Computed values

## Ru2As3P in Pm, +2.4% biaxial strain in the (001) plane
r2SCAN meta-GGA results
mean atomic volume: 16.9 Å³/atom

## MoW3O12 in Pmm2, biaxial ε∥ = +0.5%, (010) plane
SevenNet-l3i5 (machine-learned potential) results
mean atomic volume: 14.6 Å³/atom

## Hg2ZnCd3O6 in C2/m, C2/m ordering, 33% unlike pairs
r2SCAN meta-GGA results
mean atomic volume: 14.2 Å³/atom

## Mg3AuRh4 in Cmmm
DFT (PBEsol) results
mean atomic volume: 14.8 Å³/atom

## Ti3Si2O in C2/m
DFT (PBEsol) results
mean atomic volume: 13.5 Å³/atom

## HgAu2SiS3Se in Cm
BEEF-vdW results
remark: doubtful: it relaxed to a cell whose proportions differ from the given one's by over 8%
mean atomic volume: 26.1 Å³/atom

## Ga2In in I4/mmm, biaxial ε∥ = +3%, (001) plane
HSE06 hybrid DFT results
remark: doubtful: the k-mesh, or the interpolation on it, may be too coarse
mean atomic volume: 22.1 Å³/atom

## LiVNO in Pmmn
r2SCAN meta-GGA results
mean atomic volume: 8.3 Å³/atom

## NiCo2Fe3Mn6 in Cc
MEAM (force field) results
mean atomic volume: 11.8 Å³/atom

## hexagonal ZrO in P-62m, +0.5% biaxial strain in the (0001) plane
DFT (PBEsol) results
mean atomic volume: 12.6 Å³/atom
lab value: unstrained ZrO (Fm-3m): volume 12.33 Å³/atom (diffraction)

## Sc4Ba3O9 in R-3, biaxial ε∥ = -1%, (0001) plane
PET-MAD-S 1.6+D3(BJ) (machine-learned potential) results
mean atomic volume: 14.0 Å³/atom

## NiLuLiSi in F-43m
SCAN results
mean atomic volume: 14.0 Å³/atom

## Pt3SnS4Se4 in P3m1, at a pressure of 1 GPa
r2SCAN+D3(BJ) results
mean atomic volume: 20.4 Å³/atom

## MoTa7 in R-3m, +3.6% strain applied along the [1-100] axis
EAM (force field) results
mean atomic volume: 17.9 Å³/atom

## Cs6TeSO8F2 in F-43m, biaxial ε∥ = -3%, (111) plane
r2SCAN meta-GGA results
mean atomic volume: 24.0 Å³/atom

## Ge3Bi2Se3Te3 in R3m
rev-vdW-DF2 results
mean atomic volume: 28.1 Å³/atom

## Fe2USi2 in I4/mmm
optB88-vdW results
remark: doubtful: the cell isn't fully relaxed
mean atomic volume: 14.5 Å³/atom

## ZrGe in P63/mmc
TPSS results
mean atomic volume: 21.1 Å³/atom

## rhombohedral Bi, -0.75% strain applied along the [11-20] axis
r2SCAN meta-GGA results
mean atomic volume: 36.6 Å³/atom
lab value: unstrained Bi (R-3m): volume 35.38 Å³/atom (diffraction)

## C3Cl3BrN2S3 in P21/m
HSE06+D3(BJ) results
mean atomic volume: 21.3 Å³/atom

## B2SbAs in Cm, +2% strain applied along the [100] axis
DFT (PBEsol) results
mean atomic volume: 15.9 Å³/atom

## ZnGdSi in P-6m2
SCAN+rVV10 results
mean atomic volume: 19.5 Å³/atom

## Zn2GeO4 in R-3
DFT (PBEsol) results
mean atomic volume: 13.3 Å³/atom
lab value: volume 13.41 Å³/atom (diffraction)

## Ca3PBrCl2 in P4/mmm
PET-MAD-S 1.6+D3(BJ) (machine-learned potential) results
mean atomic volume: 26.6 Å³/atom